DFT results

GdTaO4 (gadolinium orthotantalate) (#13), under +1.5% shear between [010] and [100] | PBEsol+U | net spin moment: 1.17 μB/atom; vs expt.: unstrained GdTaO4 (C2/c): saturation moment per atom = 1.147 μB (powder, saturating magnetisation at 2 K and 9 T)
Ag3Pd2La (#191) | OFR2 | DOS within ~0.2 eV of E_F: 0.302 states/eV per atom
CdYCsBr6 (#149) | HSE06 | calculated electronic band gap: 4.57 eV
SrTe (strontium monotelluride) (#194), 4.5 GPa | PBEsol | atomic volume: 33.1 Å³/atom
CuPd2Mg (#225) | HSE06 | DOS within ~0.2 eV of E_F: 0.130 states/eV per atom | VRH shear modulus G: 57.39 GPa | Hill Young's modulus E_H: 149.0 GPa | C11: 167.2 GPa | C12: 101.3 GPa | C44: 83.19 GPa
Tl3VS4 (I-43m) | r2SCAN | static dielectric constant κ: 20.5
MoNbHf (#74) | WC | DOS within ~0.2 eV of E_F: 1.020 states/eV per atom
WRuO5 (#38) | optB88-vdW (remark: doubtful: it includes the strain energy of another functional's geometry) | enthalpy of formation: -1.56 eV/atom
CuKCl2 (#122), (001) in-plane biaxial strain of +1.5% | r2SCAN | static dielectric constant κ: 9.8
NbTi2B2 (#127) | r2SCAN | intrinsic resistivity at 300 K: 27.9 μΩ-cm
La2InCuSi2 (P-6m2) | PBEsol (remark: doubtful) | Drude plasma frequency for light polarized along c: 1.653 eV
NiSi2 (Pnnm) | HSE06 | enthalpy of formation: -0.21 eV/atom; vs expt.: NiSi2 (Fm-3m): formation enthalpy = -20.85 kcal/mol (298 K)
Co2IrNb (#123), +1.6% equibiaxial strain in (110), other strain components zero | PBEsol (remark: without LO-TO splitting) | highest optical phonon frequency at Γ: 223 cm-1
ZnCo2V (#123), under +1.5% shear between [110] and [001] | PBEsol | DOS within ~0.2 eV of E_F: 1.227 states/eV per atom | average band velocity magnitude at E_F: 1.619 10⁵ m/s | E_strained − E_unstrained: 0.694 meV per atom | shear stress component: 1.333 GPa
SnCuAg (#139) | PBEsol | C33: 164.1 GPa | C44: 9.85 GPa | isotropic Poisson ratio (VRH): 0.398 | aggregate compressional wave velocity V_P: 3.580 km s⁻¹ | transverse acoustic velocity v_T in polycrystalline form: 1.475 km s⁻¹ | Debye temperature derived from elastic moduli: 190.2 K
AuCuBa2 (#194) | r2SCAN+D4 | DOS within ~0.2 eV of E_F: 0.647 states/eV per atom